Simulation summary

Within r2SCAN, SnCoCuSe4 (space group Imma) (biaxially strained by +2% in the (001) plane) is found to have a theoretical band gap of 0.31 eV.

Co6RhRu3 (space group P3m1) (+4.5% uniaxial deformation along [1-100], cell otherwise fixed) was studied in PBEsol, where its theoretical band gap equals 0.00 eV.

Within HSE06, corundum-type diindium trisulfide (ε_[11-20] = -1%, uniaxial) is found to have a theoretical band gap of 1.50 eV. Measurements on unstrained In2S3 (β, I41/amd) find a band gap of 2.0 eV.

Al4AgCu3O8 (space group R-3m) was studied in DD-RSH-CAM, where its theoretical band gap equals 4.22 eV.

Within PBEsol, CsCl-type iron monoaluminide (+1.6% biaxial strain parallel to (111), zero out-of-plane strain) is found to have a theoretical band gap of 0.00 eV. When unstrained FeAl (Pm-3m) is measured, the band gap is 0 eV (metallic, no gap).

Within PBEsol, B2 lead monoselenide is found to have a theoretical band gap of 0.00 eV. As measured, PbSe (Fm-3m) has a band gap of 0.27 eV (powder, diffuse reflectance).

Within HISS+SOC, Hf4CoGa (space group P4/mcc) is found to have a theoretical band gap of 0.00 eV.

Within rMS-RPBEl, SrCaBi6 (space group Cmmm) (P4/mmm order) is found to have a theoretical band gap of 0.00 eV.

L21 SnCuNi2 (+3% uniaxial deformation along [110], cell otherwise fixed) was studied in HSE06, where its theoretical band gap equals 0.00 eV.

Within HSE06, Cu2ZnSiS3Te (space group Cc) is found to have a theoretical band gap of 1.09 eV.

Within HSE12s, NiCu3Ti12 (space group I4/mmm) is found to have a theoretical band gap of 0.00 eV.

Zr2Ta3CN4 (space group P3m1) was studied in WC, where its theoretical band gap equals 0.00 eV.